- HfNbAl4 in F-43m: r2SCAN volume 16 Å³ per atom
- tetragonal MgIn2S4 (magnesium indium sulfide) in No. 121, constrained to the MgIn2Se4 lattice: r2SCAN calculated smallest direct gap 1.875 eV
- V2Ni in Fmmm, +1% biaxial strain in the (010) plane: HSE06 density of states within about 0.2 eV of the Fermi level 0.692 states/eV per atom, mean Fermi velocity 4.461 10⁵ m/s, energy relative to the unstrained cell 2.472 meV/atom, mean in-plane stress, positive in tension 3.207 GPa
- rhombohedral Ag2HfI6 in No. 148, constrained to the Na2HfI6 lattice: GW (G0W0@PBEsol) calculated band gap 2.6 eV
- GaBNSb in P3m1, +2.4% biaxial strain in the (0001) plane: PBEsol density of states within about 0.2 eV of the Fermi level 0.142 states/eV per atom, Drude plasma energy (along c) 1.834 eV, resistivity times mean free path, ρλ (mean over directions) 38.38 10⁻¹⁶ Ω m², resistivity times mean free path, ρλ (in the basal plane) 30.59 10⁻¹⁶ Ω m², energy relative to the unstrained cell 13.97 meV/atom, mean in-plane stress, positive in tension 5.904 GPa
- tetragonal LiLaTiO4 in No. 129: PET-MAD-S 1.6 (machine-learned potential) volume 12 Å³ per atom [lab value: volume = 12.28 Å³/atom (diffraction)]
- rhombohedral ZrRuSi2 in No. 166: HSE06 volume 16 Å³ per atom
- trigonal Na2LiRhH6 in No. 164, under biaxial strain of -1.6% in the (0001) plane: AM05 lowest optical phonon at the zone centre (negative if imaginary) 135.9 cm⁻¹
- tetragonal MgTaRh2 in No. 123: TPSS density of states within about 0.2 eV of the Fermi level 0.756 states/eV per atom, mean Fermi velocity 3.741 10⁵ m/s
- monoclinic SrYO4 in No. 8: PBEsol (remark: doubtful: a missing or small moment may come from starting with too little spin, or none; without LO-TO splitting) top optical phonon 1035 cm⁻¹
- Ca4PCl5 in C2/m: r2SCAN volume 27 Å³ per atom
- trigonal ordered Na0.5Li0.5TaS2 in No. 164: PBEsol lowest optical phonon at the zone centre (negative if imaginary) 45.39 cm⁻¹
- tetragonal Rb2SrSnTe4 in No. 121: PBEsol (remark: doubtful) hole mass (harmonic mean over directions) 1.319 m_e
- MgTa2O6 in C2/m: r2SCAN energy of formation -3.0 eV per atom
- cubic AlTaO4 (aluminum tantalate) in No. 216: PBEsol volume 24 Å³ per atom [lab value: AlTaO4 (C2/m): volume = 11.73 Å³/atom (diffraction)]
- tetragonal Au2AgSn in No. 119: MACE-MPA-0 (machine-learned potential) volume 20 Å³ per atom